formula & space group & system & method & remark & result & observed \\
\hline
SrCaZn2Cl8 & I-4 & - & PBEsol & - & onset of strong absorption (10 per μm) 4.967 eV; reflectance at 589 nm 10.64 %; refractive index at 589 nm 1.968; extinction coefficient at 589 nm 0.000; refractive index at 193 nm 2.480; extinction coefficient at 193 nm 0.561 & - \\
orthorhombic BaSr$_2$FeO$_5$ & #71 & magnetic moments reversed on every other (110) plane & WC & doubtful: it includes the strain energy of another functional's geometry & energy relative to the ferromagnetic start 191.5 meV per Fe atom & - \\
orthorhombic In$_5$AlP$_5$Sb & #25 & [100] axis strained uniaxially by +1% & HSE06 & - & theoretical band gap 0.92 eV & - \\
C2N2Te3 & Pnma & - & HSE06 & - & theoretical band gap 2.27 eV & - \\
MgSn2PbTe4 & P2/m & - & WC & - & lowest optical phonon at the zone centre (negative if imaginary) 31.44 cm⁻¹ & - \\
monoclinic Dy$_2$Si$_2$O$_7$ & #12 & - & HSE06 & - & volume 13.2 Å³ per atom & Dy2Si2O7 (P-1): volume = 12.03 Å³/atom (293 K, diffraction) \\
tetragonal CaYFe$_2$O$_5$ & #123 & - & r²SCAN & - & net magnetic moment 0.94 μB per atom & - \\
trigonal HfZrSi$_2$C$_4$ & #156 & - & r²SCAN & - & volume 13.2 Å³ per atom & - \\
orthorhombic SeO$_2$ & #26 & +1.5% isotropic strain within the (100) plane & r2SCAN+D3(BJ) & - & volume 14.4 Å³ per atom & unstrained SeO2 (P42/mbc): volume = 14.75 Å³/atom (286 K, diffraction) \\
monoclinic C$_4$H$_7$BrINS$_2$ & #9 & - & HSE06+D3(BJ) & - & theoretical smallest direct gap 3.489 eV & - \\
monoclinic Rb$_2$HfCl$_4$Br$_2$ & #12 & in the Cs$_2$HfCl$_4$Br$_2$ lattice & r²SCAN & doubtful & mean electron effective mass 2.11 electron masses & - \\
triclinic Na$_2$H$_{16}$SO$_{12}$ & #2 & +2.25% biaxial strain in (001), no Poisson relaxation & rVV10 & - & theoretical smallest direct gap 4.674 eV & - \\
FeB-type HfSi & - & - & PBEsol+SOC & - & density of states within about 0.4 eV of the Fermi level 0.258 states/eV per atom & - \\
orthorhombic Cu$_{12}$Ga$_3$Ge & #42 & +0.5% isotropic strain within the (100) plane & MACE-MPA-0 (machine-learned potential) & - & volume 12.8 Å³ per atom & - \\
tetragonal Ca$_4$V$_3$O$_{10}$ & #139 & - & PBEsol & doubtful & volume 11.1 Å³ per atom & - \\
tetragonal CsRbIrCl$_4$Br$_2$ & #119 & +3.6% biaxial strain in (001), no Poisson relaxation & r²SCAN & - & theoretical band gap 0.00 eV & - \\